DFT results

CsSc(SeO$_3$)$_2$ (No. 62), single point on the r2SCAN geometry by an optimally tuned hybrid with spin-orbit coupling → computed VBM–CBM gap 7.0 eV [lab value: optical gap 5.2 eV (298 K, UV-vis diffuse reflectance)]